DFT results

[PET-MAD-S 1.6 (machine-learned potential)] TiTaGe2Si2 in #22, (110)-oriented surface, film thickness 4.2 Å: γ_surf = 1.3 J/m2
[PBEsol] NaLaHfZrO6 in #8: mean nearest-neighbour (NN) distance of zirconium for a coordination number of 6 = 2.089 Å, mean nearest-neighbour (NN) distance of hafnium for a coordination number of 6 = 2.076 Å
[PBE] SnGeSc2Te5 in #8: E_form = -0.7 eV per atom
[PBEsol] GeSiO4 in P21, (100) surface, 4.3 Å film: E_vac − E_CBM = 4.1 eV
[PBE] Cu2InGaS4 in I-4, neutral In vacancy, 32-atom cell: mean radial shift ⟨Δr⟩ of the defect's first neighbours (negative if inward) = -0.113 Å, largest atomic shift in the host crystal = 0.156 Å
[r²SCAN] titanium tantalum silicide TiTaSi4 in #22, (110)-oriented surface, film thickness 4.1 Å: γ_surf = 2.1 J/m2
[PW91] PdAuAl4 in R-3m, (11-20) surface, 8.5 Å film (remark: doubtful: it includes the strain energy of another functional's geometry): γ_surf = 1.2 J/m2
[PBEsol] SiGeC2O8 in P1 (remark: doubtful): harmonic average of the effective mass of holes over crystal directions = 4.450 m_e
[LDA] cobalt titanium trioxide (CoTiO3) in #148: maximum local spin moment = 2.486 μB; vs measured: ordered moment 3.08 μB (for Co, at 1.5 K, by neutron diffraction, on a powder)
[r²SCAN] magnesium mercury zinc sulfide MgHg3Zn4S8 in #160: harmonic average of the effective mass of holes over crystal directions = 0.363 m_e, mixing energy relative to HgZnS2 and MgZnS2 in the R3m structure = 0.198 meV per atom
[LDA] B2 MgAu in #221, (110)-oriented surface, film thickness 11.5 Å: E_vac − E_F = 4.1 eV
[PBE] epsilon-tantalum(III) nitride in #189, (10-10)-oriented surface, film thickness 10.6 Å: ⟨d_NN⟩ = 2.029 Å, distance between the top and bottom atomic planes of the slab = 9.034 Å, closest atom–atom distance = 1.926 Å
[PBE] Mg8S6TeSe in #6 (remark: doubtful: it includes the strain energy of another functional's geometry): E_form = -1.3 eV per atom
[PBE+D3(BJ)] HgZnSeTe in P3m1: cell volume per atom = 29 Å^3/atom
[r²SCAN] CrMo3C2N2 in P-6m2, (11-20) surface, 5.6 Å film (remark: doubtful: it includes the strain energy of another functional's geometry): γ_surf = 2.9 J/m2
[PBEsol] Ca-Sr compound Ca3Sr in #221, (111)-oriented surface, film thickness 9.7 Å (remark: doubtful): DOS within ~0.2 eV of E_F = 1.664 states/eV per atom
[HSE06@PBE] corundum-type diindium trisulfide: calculated E_g = 1.7 eV; vs measured: In2S3 (beta, tetragonal, I41/amd): band gap 2.0 eV (single crystal, optical absorption)
[PBEsol] Si2GeO6 in C222 (remark: doubtful: it includes the strain energy of another functional's geometry): mixing energy relative to SiO2 and GeO2 in the P6222 structure = 3.264 meV per atom
[LDA] diarsenic triselenide (As2Se3) in #12: calculated minimum direct band gap = 0.565 eV; vs measured: As2Se3 (phase not stated): smallest direct gap 2.2 eV (single crystal, optical absorption and photoconduction)
[PBE+D3(BJ)] BiSb3Se4Te2 in #6, 2D slab, N = 2 layers: E_vac − E_CBM = 4.7 eV
[HSEsol] stannic selenide (SnSe2), 2D slab: E_vac − E_CBM = 5.1 eV
[optB88-vdW] aluminium nitride (AlN), V_N[0] center in a sheet, supercell of 32 atoms: total spin moment m_s of the cell = 1 μB, maximum local spin moment = 0.214 μB
[r²SCAN] In4Al2PSb5 in P3m1: calculated energy separation between the highest filled and lowest empty states = 0.000 eV
[MACE-MPA-0 (machine-learned potential)] Sr3CaHf2Sn2O12 in #81: E_form = -3.0 eV per atom
[LDA] rock-salt zirconium(III) nitride, B_N center, on 1 of 16 sublattice sites: DOS within ~0.4 eV of E_F = 0.320 states/eV per atom
[r²SCAN] titanium iridium oxide TiIrO4 in #65, H_O center (next to 2 Ir and 1 Ti), on 1 of 16 sublattice sites: DOS within ~0.4 eV of E_F = 0.295 states/eV per atom
[PBEsol] Zr4CN3 in #221: DOS within ~0.4 eV of E_F = 0.285 states/eV per atom, mixing energy relative to ZrN and ZrC in the Fm-3m structure = -33.54 meV per atom
[HSE06@PBE] mercury cadmium telluride Hg2CdTe3 in #5, at a (001) biaxial strain of -1.2%, indices referred to the ordered structure's axes: calculated largest energy gap near the Fermi level = 1.093 eV, calculated energy separation between the highest filled and lowest empty states = 1.093 eV
[PBEsol] CsSrICl2 in #99: CBM effective mass = 0.38 m_e
[LDA] stishovite (silicon(IV) oxide) in #136, Al_Si center, on 1 of 8 sublattice sites (remark: doubtful: it includes the strain energy of another functional's geometry): ΔE_sub = 1.1 eV
[LDA] BN in Fmm2, sheet, 4 layers: ionization potential (IP) = 5.9 eV
[PBEsol] scandium aluminum nitride ScAlN2 in #166: calculated minimum direct band gap = 2.517 eV